Crystal, Space group, Theory, Result, observed
alamosite (lead metasilicate), -, LDA, cell volume per atom 14.2 Å³ per atom, volume 14.93 Å³/atom (diffraction)
CaZn2P2, P-3m1, r²SCAN0, calculated energy gap 2.35 eV, -
defect chalcopyrite HgGa2S4, I-4, GGA-PBEsol, calculated minimum vertical gap between the valence and conduction bands 1.60 eV, "smallest direct gap 2.84 eV (thiogallate, 300 K, optical)"
BaV2O5(SeO3), Pnma, vdW-DF3-opt2, E_form -2.31 eV per atom, -